DFT results

compound, space group, case, lab value, theory, remark, volume [Å³/atom]
orthorhombic InGaTe₂, "I222, no. 23", -, -, PBE, -, 31.0
zinc-blende ZnO, -, -, "ZnO (P63mc): volume = 11.90 Å³/atom (293 K, diffraction)", PBE, -, 12.5
cubic Mn₂Ta₂O₇, "Fd3̄m, no. 227", -0.8% biaxial strain in the (001) plane, -, PBE, not the ground state, 12.4
RuNbN2, P3m1, at 6 GPa, -, PET-MAD-S 1.6 (machine-learned potential), -, 12.2
orthorhombic Ni₃Ag₃Sn₂, "Pmm2, no. 25", +0.5% biaxial strain in the (010) plane, -, PBEsol, -, 15.3
trigonal In₂PAs, "P3m1, no. 156", P3m1 order with 17% unlike pairs, -, PET-MAD-S 1.6+D3(BJ) (machine-learned potential), -, 26.6
rhombohedral Pd₃In₃Sn₂, "R3m, no. 160", at 6 GPa, -, PET-MAD-S 1.6 (machine-learned potential), -, 20.1
NaCl-type ErS, -, +1.2% uniaxial strain along [001], unstrained ErS (Fm-3m): volume = 20.15 Å³/atom (diffraction), PBE, not the ground state, 21.8
tetragonal WAl₂, "I4/mmm, no. 139", -, -, PBEsol, -, 15.2
orthorhombic InGa₃P₃As, "Amm2, no. 38", -, -, r2SCAN+D3(BJ)-ATM, -, 22.0
LiWO3, Pm-3m, -, -, PBE, -, 11.9
GeSi3, R3m, -, -, GFN1-xTB (tight binding), -, 22.5
rhombohedral Mg₅In, "R32, no. 155", -, -, PBE, -, 23.0
tetragonal Sr₃Ti₂SnO₉, "P4/mmm, no. 123", -, -, PBE, -, 12.8
TaSe4, P4/mcc, -, -, SCAN, -, 22.6
orthorhombic Ba₂CaHf₃O₉, "Amm2, no. 38", +1.2% uniaxial strain along [100], -, PBE, -, 14.6
cubic MgAgInSn, "F4̄3m, no. 216", -, -, PET-OMAD-S (machine-learned potential), -, 21.9
orthorhombic BaTiO₃, "Amm2, no. 38", -, volume = 12.85 Å³/atom (diffraction), PBEsol, -, 12.8
rhombohedral MnVO₃, "R3̄, no. 148", at 3 GPa, -, PET-OMat-S (machine-learned potential), -, 10.9
tetragonal Cu₂TlSe₂, "I4/mmm, no. 139", -, -, PBEsol, -, 20.2
trigonal InGa₅P₃As₃, "P3m1, no. 156", at 1.5 GPa, -, PET-OMat-S+D3(BJ) (machine-learned potential), -, 22.0
hexagonal TaNbP₂, "P6̄, no. 174", -, -, r²SCAN, -, 18.1
rhombohedral KYS₂, "R3̄m, no. 166", +1.5% biaxial strain in the (0001) plane, "unstrained KYS2 (R-3m): volume = 25.54 Å³/atom (293 K, diffraction)", PBE, -, 26.7
rhombohedral Al₂AsSb, "R3m, no. 160", -0.5% biaxial strain in the (0001) plane, -, PET-OMat-S+D3(BJ) (machine-learned potential), -, 25.7